When a Ti dopant on a Nb site in LiNbTe2 [P63/mmc, #194] (1/8 substitution) is calculated with DFT-PBEsol (remark: doubtful), the net spin magnetization integrated over the cell is 0.178 μB and the largest local magnetic moment (spin contribution) is 0.046 μB.
We ran rVV10 on I substituting for Se in Mo2S2SeTe [P-6m2] (1 in 6) (remark: doubtful: the moment doesn't fit the electron count, so bands are partly filled on this k-mesh) and found that its net spin magnetization integrated over the cell is 0.615 μB and its largest local magnetic moment (spin contribution) is 0.144 μB.
We ran PET-OMat-S (machine-learned potential) on CoNiCu2 [R3m, #160] (remark: without LO-TO splitting) and found that its ω_max(Γ) is 283 cm⁻¹.
We ran HLE17 on wurtzite-derived beryllium silicon nitride (0 1 0) (slab thickness = 5.7 Å) and found that its CBM depth below vacuum is 3.17 eV.
We ran DFT (LDA) on L21 TaCo2Al (remark: doubtful) and found that its spin polarization near E_F is -4.76 %.
When YFeCrSi2 [I-4m2, #119] is calculated with DFT-PBEsol, the formation energy is -0.59 eV per atom.
We ran EAM (force field) on Pt7Ag4 [C2/m, #12] and found that its G_Hill is 53.98 GPa, its E_Hill is 148.7 GPa, its Voigt-Reuss-Hill Poisson ratio ν_VRH is 0.377, its longitudinal wave velocity of the polycrystalline aggregate is 3.925 km s⁻¹, its transverse elastic wave velocity in the polycrystal is 1.744 km s⁻¹ and its Θ_D (elastic) is 236.1 K.
When Sc5AsTe5 (1 0 0) [C2/m, #12] (slab thickness = 12.0 Å) is calculated with DFT (LDA), the DOS near E_F (about ±0.2 eV) is 0.641 states/eV per atom.
When W substituting for Sc (next to 9 Ag and 1 Au) in Sc2AuAg3 [P4mm] (1 in 8) is calculated with DFT (r2SCAN), the ΔE_sub is 3.94 eV.
We ran DFT-PBEsol on an Ag dopant on a Bi site in zircon-type bismuth vanadate (1/8 substitution) and found that its computed max. energy gap near E_F is 2.125 eV and its computed ε(lowest unoccupied) − ε(highest occupied) is 0.278 eV.
When LiNi2Cu9 [P-3m1] is calculated with hybrid DFT (HSE06), the computed VBM–CBM gap is 0.00 eV.
We ran DFT (r2SCAN) on MgTlO6I [P312, #149] (remark: doubtful) and found that its hole effective mass (harmonic mean over directions) is 3.644 mₑ.
When LiNbO3-type magnesium titanate is calculated with rigid-ion Morse (force field), the average volume per atom is 10.3 A^3/atom. As measured, MgTiO3 (R-3) has a volume of 10.25 Å³/atom (diffraction).
When a Zr dopant on a La site in La2NiCuGe2 [P-6m2, #187] (1/8 substitution) is calculated with hybrid DFT (HSE06), the ΔE_sub is 0.77 eV.
When SrO3 (1 0 0) [Aea2, #41] (slab thickness = 14.7 Å) is calculated with MACE-MPA-0+D3(BJ) (machine-learned potential), the specific surface energy is 0.58 J/m2.
When Co2RhPd12 [C2/m, #12] is calculated with HISS, the spin polarization near E_F is -54.23 % and the largest local magnetic moment (spin contribution) is 2.509 μB.
When a Re dopant on a W site in WMo2Cr [P4mm, #99] (1/8 substitution) is calculated with DFT (r2SCAN), the ΔE_sub is -0.02 eV.
We ran DFT (r2SCAN) on Mg4SnSb [P4/mmm, #123] and found that its lattice parameter a is 4.784 Å, its lattice parameter c is 6.874 Å, its theoretical density is 3.563 g cm⁻³, its average nearest-neighbour interatomic distance is 2.924 Å and its separation of the closest pair of atoms is 2.913 Å.
We ran DFT (r2SCAN) on Au2AgIn2Sn [P-4m2] (remark: doubtful) and found that its DOS near E_F (about ±0.4 eV) is 0.384 states/eV per atom.
When Pb substituting for Ti in CaTiF5 [C2/c] (25% Pb) is calculated with DFT-PBEsol, the computed max. energy gap near E_F is 2.872 eV and the computed ε(lowest unoccupied) − ε(highest occupied) is 0.021 eV.
When a neutral Sn vacancy (site 5 of 5) in CdSn7O8 [Amm2] (32-atom cell, from the pure elements) is calculated with r2SCAN+rVV10 (remark: doubtful: it includes the strain energy of another functional's geometry), the defect formation energy is 3.75 eV.
We ran DFT (r2SCAN) on Cd substituting for In in InCuHfSe3 [Cmcm] (1 in 6) and found that its ΔE_sub is 0.75 eV.
We ran EV93 on a Cl dopant on an O site (4-fold site) in Na4MoN2O2 [P-1, #2] (1/8 substitution) and found that its net spin magnetization integrated over the cell is 1 μB and its largest local magnetic moment (spin contribution) is 0.595 μB.
When Mo5Ag (1 0 0) [P2/m, #10] (slab thickness = 10.7 Å) is calculated with HISS, the DOS near E_F (about ±0.2 eV) is 0.544 states/eV per atom.